Calculated properties

| Compound | Symmetry | System | Functional | Remark | Result | measured |
|---|---|---|---|---|---|---|
| Fe14CoPd | I4/mmm | - | PBEsol | - | crystallographic density Dx 8.657 g/cm^3; mean distance to the closest neighbouring atom 2.429 Å; unit cell dimension a 5.662 Å; unit cell dimension c 11.33 Å; mean Pd-site bond distance (CN = 8) 2.516 Å | - |
| PtPd3Ni4 intermetallic | I4/mmm | - | LDA | - | theoretical electronic band gap 0.00 eV | - |
| hexagonal Pd2Si | - | +0.75% axial strain in the [11-20] direction | LDA | - | atomic volume 13.6 A^3/atom | unstrained Pd2Si (P-62m): volume = 13.94 Å³/atom (diffraction) |
| LiO (lithium oxide) | Fm-3m | - | LDA | - | electronic density of states near the Fermi level (within about 0.2 eV) 1.178 states/eV per atom; average electron speed at the Fermi level 2.662 10⁵ m/s; E − E(P63/mmc) 529.8 meV atom⁻¹ | - |
| MnFeZrGe2 (manganese iron zirconium germanide) | I-4m2 | (110) biaxial strain, ε = +3% | CHGNet 0.3.0 (machine-learned potential) | - | atomic volume 15.8 A^3/atom | - |
| Re3Ir intermetallic | Pm-3m | - | PBEsol | - | incompressibility 407 GPa | - |
| Cu3AlGa2Te6 | Cm | Cm order with 53% unlike pairs | r2SCAN | - | atomic volume 27.4 A^3/atom | - |
| Ir3Te4 | R-3m | +1.6% biaxial strain in the (11-20) plane | PBEsol | - | atomic volume 23.2 A^3/atom | - |
| GaInAl2N4 | C2/m | +0.75% uniaxial strain along [001] | WC | - | theoretical electronic band gap 2.00 eV | - |
| Mg2Hg2Se3S | Pm | - | HSE06 | - | atomic volume 26.9 A^3/atom | - |
| Zr4NO | I4_1md | - | LDA | doubtful: the average over energy may be far from the value at the Fermi level itself, and can even change the other way | electronic density of states near the Fermi level (within about 0.4 eV) 0.516 states/eV per atom | - |
| hexagonal Al4SiC4 | - | (0001) biaxial strain, ε = -1% | PBEsol | - | theoretical smallest direct gap 1.698 eV | unstrained Al4SiC4 (hexagonal wurtzite-type Al4SiC4, P63mc): smallest direct gap = 3.2 eV (phase modulated spectroscopic ellipsometry) |